rhombohedral Al2ScCON [R3m] by AFQMC on the volume (with the RPA's size correction and r2SCAN's curve) → equilibrium volume V0 from auxiliary-field QMC 11.21 Å^3/atom, AFQMC bulk modulus 190.9 GPa
orthorhombic Al2MgGeN4 [Pmn21] by AFQMC on the volume (with the RPA's size correction) → equilibrium volume V0 from auxiliary-field QMC 11.14 Å^3/atom, relative change in cell volume on going from DFT to auxiliary-field QMC 0.9 %, AFQMC bulk modulus 186.7 GPa
rhombohedral HgMgO2 [R-3m] by AFQMC on the volume (with the RPA's size correction) → equilibrium volume V0 from auxiliary-field QMC 13.42 Å^3/atom, relative change in cell volume on going from DFT to auxiliary-field QMC 0.7 %, AFQMC bulk modulus 92 GPa
rhombohedral BiSbTeSe2 [R3m] by AFQMC on the volume (with the RPA's size correction) → equilibrium volume V0 from auxiliary-field QMC 29.43 Å^3/atom, relative change in cell volume on going from DFT to auxiliary-field QMC -1.8 %
scheelite calcium tungstate by AFQMC on the volume (with the RPA's size correction) → equilibrium volume V0 from auxiliary-field QMC 12.93 Å^3/atom, relative change in cell volume on going from DFT to auxiliary-field QMC -0.5 %; vs experiment: volume = 13.04 Å³/atom (298 K, diffraction)
rhombohedral ScZn2SbO6 [R3] by AFQMC on the volume (with the RPA's size correction) → equilibrium volume V0 from auxiliary-field QMC 11.06 Å^3/atom, relative change in cell volume on going from DFT to auxiliary-field QMC -0.3 %